Computed values

BaAl₂HfO₆ in P4/mmm, no. 123, at 7.5 GPa
functional: CHGNet 0.3.0 (machine-learned potential)
volume: 10.3 Å³ per atom

ordered W₀.₂₅Mo₀.₇₅N in Fmm2, no. 42
functional: r2SCAN
volume: 10.0 Å³ per atom

cubic ZrN
functional: PBE
volume: 12.1 Å³ per atom
lab value: volume = 11.99 Å³/atom (diffraction)

Ag₂In in P6₃/mmc, no. 194
functional: MACE-MPA-0 (machine-learned potential)
volume: 19.8 Å³ per atom

rock-salt CrN, -2% uniaxial strain along [111]
functional: SevenNet-0 (machine-learned potential)
remark: not the ground state
volume: 9.0 Å³ per atom
lab value: unstrained CrN (Fm-3m): volume = 8.92 Å³/atom (diffraction)

mullite-type Bi₂Al₄O₉
functional: r2SCAN
volume: 11.9 Å³ per atom
lab value: volume = 11.87 Å³/atom (diffraction)

Hf₂TiIrSi₄ in Pm, no. 6
functional: PBEsol
volume: 15.4 Å³ per atom

KRbAu2 in Fm-3m, -1.6% biaxial strain in the (001) plane
functional: PBE
volume: 34.1 Å³ per atom

ordered CdSe₀.₅Te₀.₅ in P4̄m2, no. 115, -2.4% biaxial strain in the (001) plane
functional: PBE+SOC
volume: 32.0 Å³ per atom

AlBN₂ in P6̄m2, no. 187
functional: PBE+D3(BJ)
volume: 12.1 Å³ per atom

CdRuPSb in R3m, no. 160
functional: PBE
volume: 23.5 Å³ per atom

Y₃Sc₄AlN₈ in Pmmm, no. 47
functional: PET-OMat-S (machine-learned potential)
volume: 12.5 Å³ per atom